Computed values

Ga2Al4AsSb5 (Pmm2) by MACE-MPA-0 (machine-learned potential) → elastic Debye temperature 261.9 K
Ca3SeTe2 (P-3m1) by DFT-r2SCAN → elastic Debye temperature 279.4 K
Nb2Co2GaBi (I-42d) by HSE12s → elastic Debye temperature 394.4 K
MoVSi (Pnma) by DFT-PBEsol → elastic Debye temperature 532.2 K
LiCdBN2 (I-4m2) by HSEsol → elastic Debye temperature 333.9 K
ZrCo2Al (Fm-3m), in the ZrCo2Ga lattice by DFT-r2SCAN → elastic Debye temperature 503.2 K
SrV2O4 (Cmcm), in the CaV2O4 lattice by DFT-PBEsol → elastic Debye temperature 728.4 K
lithium niobate-type MgTiO3 by DFT-PBEsol → elastic Debye temperature 709.2 K [experiment: MgTiO3 (R-3): Debye temperature 687 K (from elastic constants, from the density and sound velocities measured by Liebermann)]
SrMg3SiN4 (Cm) by DFT-PBEsol → elastic Debye temperature 639.4 K
TiTaFeCo (F-43m) by DFT-r2SCAN → elastic Debye temperature 399.6 K
MgY2Ag (Amm2) by PET-OMat-S (machine-learned potential) → elastic Debye temperature 190.2 K
MoP (P6_3/mmc) by DFT-PBEsol → elastic Debye temperature 620.9 K [experiment: MoP (hexagonal WC-type, P-6m2): Debye temperature 573 K (single crystal, calorimetric, specific heat)]